DFT results

Mg$_2$Zn$_2$STe$_3$ (space group #6); HSE06; theoretical largest eigenvalue gap in the neighborhood of the Fermi level: 2.343 eV; theoretical energy gap between occupied and unoccupied states: 2.343 eV
GaPO$_2$S$_2$ (space group #1); SCAN+rVV10; theoretical largest eigenvalue gap in the neighborhood of the Fermi level: 3.467 eV; theoretical energy gap between occupied and unoccupied states: 3.467 eV
Pb$_4$F$_7$I (space group #63), neutral V$_\text{Pb}$ (4-fold site), 24-atom cell; optB88-vdW (remark: doubtful: the moment doesn't fit the electron count, so bands are partly filled on this k-mesh); theoretical largest eigenvalue gap in the neighborhood of the Fermi level: 3.473 eV; theoretical energy gap between occupied and unoccupied states: 0.000 eV
Ga$_3$AlAs$_4$ (space group #160), Pb$_\text{Al}$ (site 2 of 2), 1 in 6; r2SCAN (remark: doubtful); theoretical largest eigenvalue gap in the neighborhood of the Fermi level: 0.625 eV [lab value: Ga0.75Al0.25As (alloy, F-43m): band gap = 1.81 eV (film, 300 K, direct, reflectivity)]
wolframite-type MgWO4 (space group P2/c); TPSS; theoretical largest eigenvalue gap in the neighborhood of the Fermi level: 3.303 eV; theoretical energy gap between occupied and unoccupied states: 3.303 eV [lab value: band gap = 4.06 eV (wolframite, direct, optical absorption)]
ThNAt (space group #129); HSEsol; theoretical largest eigenvalue gap in the neighborhood of the Fermi level: 3.504 eV; theoretical energy gap between occupied and unoccupied states: 3.504 eV
Ge$_2$Bi$_2$STe$_4$ (space group #160); revPBE0; theoretical largest eigenvalue gap in the neighborhood of the Fermi level: 1.455 eV; theoretical energy gap between occupied and unoccupied states: 1.455 eV
ilmenite-type lithium niobate, P$_\text{O}$, 1 in 24; vdW-DF-cx (remark: doubtful); theoretical largest eigenvalue gap in the neighborhood of the Fermi level: 1.205 eV [lab value: undoped LiNbO3 (R3c): optical gap = 3.8 eV (single crystal, onset of fundamental absorption, approximate)]
Rb2TeO4 (space group I4/mmm), neutral F interstitial, 35-atom cell; MS-B86bl; theoretical largest eigenvalue gap in the neighborhood of the Fermi level: 1.612 eV; theoretical energy gap between occupied and unoccupied states: 0.025 eV
CaScCuS$_3$ (space group #63), P$_\text{S}$ (5-fold site), 1 in 18; HSE06; theoretical largest eigenvalue gap in the neighborhood of the Fermi level: 1.641 eV; theoretical energy gap between occupied and unoccupied states: 0.000 eV
Cu$_2$GaAlO$_4$ (space group #51), neutral Ga$_\text{Cu}$ (site 2 of 2), 32-atom cell; HSE06; theoretical largest eigenvalue gap in the neighborhood of the Fermi level: 1.305 eV; theoretical energy gap between occupied and unoccupied states: 1.305 eV [lab value: undoped CuAl0.5Ga0.5O2 (alloy, R-3m): band gap = 2.84 eV (optical absorption)]
Pb6S5Te (space group P2/m); r2SCAN+rVV10; theoretical largest eigenvalue gap in the neighborhood of the Fermi level: 0.426 eV; theoretical energy gap between occupied and unoccupied states: 0.426 eV
Zn$_6$SeTe$_5$ (space group #8), neutral V$_\text{Zn}$ (site 3 of 6), 36-atom cell; HSE06 (remark: doubtful: the run may have ended in a false, metastable or unconverged electronic or spin state); theoretical largest eigenvalue gap in the neighborhood of the Fermi level: 1.782 eV; theoretical energy gap between occupied and unoccupied states: 0.000 eV
SrZnO2 (space group R-3m); HSE06; theoretical largest eigenvalue gap in the neighborhood of the Fermi level: 3.812 eV; theoretical energy gap between occupied and unoccupied states: 3.812 eV [lab value: SrZnO2 (Pnma): band gap = 3.95 eV (nanostructure, optical absorption edge)]
BSF (space group #38), neutral Li$_\text{i}$, 24-atom cell; r2SCAN+D3(BJ) (remark: doubtful: the moment doesn't fit the electron count, so bands are partly filled on this k-mesh); theoretical largest eigenvalue gap in the neighborhood of the Fermi level: 2.530 eV; theoretical energy gap between occupied and unoccupied states: 0.000 eV
cubic titanium disulfide (space group #227), Se$_\text{S}$, 12.5% Se; HISS+SOC; theoretical largest eigenvalue gap in the neighborhood of the Fermi level: 0.513 eV; theoretical energy gap between occupied and unoccupied states: 0.513 eV [lab value: TiS2 (P-3m1): band gap = 0.3 eV (give or take 0.1, an indirect gap, at an unstated temperature, by angle-resolved photoemission, on a nearly stoichiometric sample)]
CsK$_2$Au$_3$Sb$_2$ (space group #166); mTASK; theoretical largest eigenvalue gap in the neighborhood of the Fermi level: 1.939 eV; theoretical energy gap between occupied and unoccupied states: 1.939 eV
InGa5AlP7 (space group Imm2), Cd substituting for Ga (site 3 of 5), 1 in 10; LDA; theoretical largest eigenvalue gap in the neighborhood of the Fermi level: 1.040 eV; theoretical energy gap between occupied and unoccupied states: 0.000 eV
Bi2Se3O10 (space group C2/c), Te substituting for Bi, 1 in 4; B3PW91; theoretical largest eigenvalue gap in the neighborhood of the Fermi level: 2.553 eV; theoretical energy gap between occupied and unoccupied states: 2.553 eV; M$_{tot}$ per cell: 1 μB; largest atomic spin magnetic moment: 0.443 μB
SnI2O6F2 (space group P21), neutral I vacancy (site 2 of 2), 44-atom cell; HSE06+D3(BJ) (remark: doubtful); theoretical largest eigenvalue gap in the neighborhood of the Fermi level: 3.211 eV [lab value: undoped SnI2O6F2 (P21): band gap = 4.08 eV]
orthorhombic barium metasilicate, Ge$_\text{Si}$, 25% Ge; HSE06; theoretical largest eigenvalue gap in the neighborhood of the Fermi level: 5.918 eV; theoretical energy gap between occupied and unoccupied states: 5.918 eV
LiScI$_4$ (space group #12); rVV10; theoretical largest eigenvalue gap in the neighborhood of the Fermi level: 1.391 eV; theoretical energy gap between occupied and unoccupied states: 1.391 eV
In$_2$AlP$_2$As (space group #156); LDA; theoretical largest eigenvalue gap in the neighborhood of the Fermi level: 0.389 eV; theoretical energy gap between occupied and unoccupied states: 0.389 eV
CaAg$_2$Se$_2$ (space group #164); HSE06; theoretical largest eigenvalue gap in the neighborhood of the Fermi level: 1.500 eV; theoretical energy gap between occupied and unoccupied states: 1.500 eV